Calculated properties

- HgZnSe2 in P63mc: MACE-MPA-0+D3(BJ) (machine-learned potential) GH 15.00 GPa, Hill Young's modulus EH 41.14 GPa, elastic tensor component C11 71.72 GPa, elastic tensor component C12 44.60 GPa, elastic tensor component C13 38.14 GPa, elastic tensor component C33 95.69 GPa
- ordered Ge1.5Sn1.5N4 in Pm: DFT (r2SCAN) effective mass of electrons 0.16 mₑ
- La2IrIn8 in P4/mmm, +3.6% biaxial strain in the (001) plane: vdW-DF-cx theoretical energy gap 0.00 eV
- Y2Sc2AlInN6 in P2/m: DFT (r2SCAN) (remark: doubtful) harmonic average of the effective mass of holes over crystal directions 0.497 mₑ
- NbMoS3Se, nanosheet: r2SCAN+rVV10 electronic DOS in a window of about ±0.2 eV centered on the Fermi energy 0.417 states/eV per atom
- ordered AlP0.5As0.5 in Pmn21: DFT (PBE) theoretical energy gap 1.41 eV
- ZnMn2Se4 in Fd-3m, +1.2% biaxial strain in the (001) plane: MACE-MPA-0 (machine-learned potential) energy difference ΔE with respect to the unstrained lattice 1.007 meV per atom, average in-plane normal stress (+ tensile, − compressive) 0.614 GPa
- BaSnO3 in Imma, -1.6% uniaxial strain along [001]: rigid-ion Morse (force field) average volume per atom 13.9 Å3/atom [observed: unstrained BaSnO3 (Pm-3m): volume 13.87 Å³/atom (diffraction)]
- CuNi3Zn4 in I4/mmm, -0.8% biaxial strain in the (001) plane: DFT (PBEsol) average volume per atom 11.7 Å3/atom
- K3CO3F in R-3c, +1% biaxial strain in the (10-10) plane: MACE-MPA-0 (machine-learned potential) average volume per atom 17.3 Å3/atom [observed: unstrained K3CO3F (R-3c): volume 16.27 Å³/atom (diffraction)]
- ordered HgTe0.25Se0.75 in P-43m: DFT (PBEsol) (remark: without LO-TO splitting) highest Γ-point phonon frequency 162 1/cm
- Pb3GeTe4 in P4/mmm: DFT (r2SCAN) heat of formation -0.34 eV/atom
- Rb2CaH4 in I4/mmm, -1% biaxial strain in the (110) plane: PET-MAD-S 1.6 (machine-learned potential) lowest zone-center optical phonon frequency (negative if imaginary) 61.17 1/cm
- GaInAl2N4 in P4/mmm: PET-OMat-S+D3(BJ) (machine-learned potential) average volume per atom 9.9 Å3/atom
- CoPtNi2 in Pmm2: DFT (PBEsol) heat of formation -0.01 eV/atom
- MnTiCl6, sheet, +2.4% biaxial strain in its plane: HSEsol EA 5.37 eV
- Zn3O4 in Fd-3m: PET-OMat-S (machine-learned potential) bulk modulus K 133 GPa
- NaCl-type InTe: DFT (LDA) (remark: without LO-TO splitting) highest Γ-point phonon frequency 93 1/cm
- CSi2 in C2/m, -2.4% biaxial strain in the (100) plane, other dimensions held: CHGNet 0.3.0 (machine-learned potential) energy difference ΔE with respect to the unstrained lattice 12.13 meV per atom, average in-plane normal stress (+ tensile, − compressive) -6.474 GPa
- PbCdSSe in Pmm2: hybrid DFT (HSE06) theoretical energy gap 1.55 eV
- Tl2Mn3BiO8 in R-3m: PBE+U magnetic moment per atom 0.00 μB per atom
- NbWTe4 in P-6m2: rVV10 heat of formation -0.16 eV/atom
- ZrTiS3Se in P3m1, +1.8% shear strain between [1-100] and [0001]: r2SCAN+D3(BJ) mean nearest-neighbor separation 2.511 Å, minimum first-shell coordination distance d_min of Zr 2.543 Å, longest center-to-vertex distance in the Zr coordination polyhedron 2.545 Å
- PbSi7C8 in P3m1: DFT (PBEsol) average volume per atom 11.2 Å3/atom